Calculated properties

Q: What does r2SCAN give for RbLuF4 (P21/c, No. 14)?
A: The bulk modulus is 31 GPa.

Task: estimate the r2SCAN result for pseudowollastonite-type strontium germanate.
Answer: bulk modulus 71 GPa
As measured, SrGeO3 (Pm-3m) has a bulk modulus of 194 GPa (powder X-ray diffraction in a diamond anvil cell).

Task: estimate the r2SCAN+rVV10 result for TlYTe4 (P4/nmm, No. 129).
Answer: bulk modulus 44 GPa

Task: estimate the r2SCAN result for TaFe2Ru9Ga6 (P-31m, No. 162).
Answer: bulk modulus 234 GPa

Task: estimate the r2SCAN result for LaSm2Th4N7 (R-3m, No. 166).
Answer: bulk modulus 166 GPa

Task: estimate the r2SCAN+U result for Cu2MoO4 (P-1, No. 2).
Answer: bulk modulus 56 GPa

Task: estimate the r2SCAN result for Ir3InB (Pm-3m, No. 221).
Answer: bulk modulus 256 GPa

Q: What does r2SCAN give for LiBeAlO3 (R3m)?
A: The bulk modulus is 172 GPa.